First-principles data

Q: What does MACE-MPA-0 (machine-learned potential) give for N₃Ti₂Zr (space group I4/mmm) (-4.5% [100] uniaxial strain, lateral dimensions fixed)?
A: The energy relative to the unstrained structure is 31.92 meV atom⁻¹ and the uniaxial stress σ (positive in tension) is -22.39 GPa.

Task: estimate the vdW-DF-cx result for AgAuPdSn (space group Pm) (lattice fixed to that of AgCuPdSn).
Answer: DOS within ~0.2 eV of EF 0.356 states/eV per atom

Q: What does DFT (LDA) give for arsenic (space group P6₃/mmc)?
A: The volume is 19.6 Å3/atom.
In the lab, As (R-3m) shows a volume of 21.33 Å³/atom (78 K, diffraction).

Task: estimate the DFT-PBE result for ReSe₃TaTe (space group P3m1) (at a pressure of 6 GPa).
Answer: DOS within ~0.2 eV of EF 0.809 states/eV per atom

Task: estimate the DFT-PBEsol result for Ga₆N₅P (space group P31m).
Answer: lattice constant a 5.701 Å, unit-cell edge length c 5.365 Å, mass per unit volume 5.711 g/cm^3, average nearest-neighbor distance ⟨dNN⟩ 1.982 Å, minimum distance from P to its nearest neighbors 2.268 Å and longest P bond length in the first coordination shell 2.297 Å

Q: What does MS2 give for Ag₆AuPd (space group P4/mmm) (-3% [001] uniaxial strain, lateral dimensions fixed)?
A: The DOS within ~0.2 eV of EF is 0.233 states/eV per atom.

Task: estimate the CHGNet 0.3.0+D3(BJ) (machine-learned potential) result for NaCuO (space group I4/mmm) (+1.5% uniaxial strain along [100]).
Answer: volume 14.7 Å3/atom
Measurements on unstrained NaCuO (I4/mmm) find a volume of 15.27 Å³/atom (diffraction).

Q: What does optB86b-vdW give for C₄Ta₂TiV (space group C2/m) (uniaxial strain ∥ [010]: -1.2%)?
A: The DOS within ~0.2 eV of EF is 0.411 states/eV per atom.

Q: What does DFT-PBEsol give for MgO₂Zn (space group P4/mmm)?
A: The energy difference ΔE with respect to the C2/m ordered configuration is -0.590 meV atom⁻¹.

Q: What does PW91 give for Ag2S (space group Fm-3m) (remark: doubtful: it includes the strain energy of another functional's geometry)?
A: The relative energy E_rel (reference: Cmcm structure) is 74.14 meV atom⁻¹.

Task: estimate the PBE+D3(BJ) result for Ga2PAs (space group P3m1).
Answer: volume 21.7 Å3/atom

Q: What does LDA+U give for NaAuClI (space group Pmm2)?
A: The volume is 24.9 Å3/atom.

Q: What does GW (G0W0@PBE) give for c-boron nitride?
A: The calculated minimum vertical band gap is 11.17 eV.
When BN (hexagonal layered, P63/mmc) is measured, the smallest direct gap is 6.36 eV (film, 300 K, photocurrent excitation spectroscopy).

Q: What does MACE-MPA-0 (machine-learned potential) give for HfO₄V (space group Pmc2₁) (uniaxial strain ∥ [001]: +0.5%)?
A: The volume is 18.9 Å3/atom.

Task: estimate the DFT-PBEsol result for YPtBi (space group F-43m) (-3% biaxial strain in the (111) plane) (remark: without LO-TO splitting).
Answer: ω_max(Γ) 177 cm⁻¹

Task: estimate the DFT-PBE result for CaHgIn10 (space group P6/mmm).
Answer: mass per unit volume 6.374 g/cm^3, average nearest-neighbor distance ⟨dNN⟩ 3.220 Å, lattice constant a 6.127 Å, unit-cell edge length c 11.13 Å and mean bond length between the Hg site and its 6 nearest neighbours 3.538 Å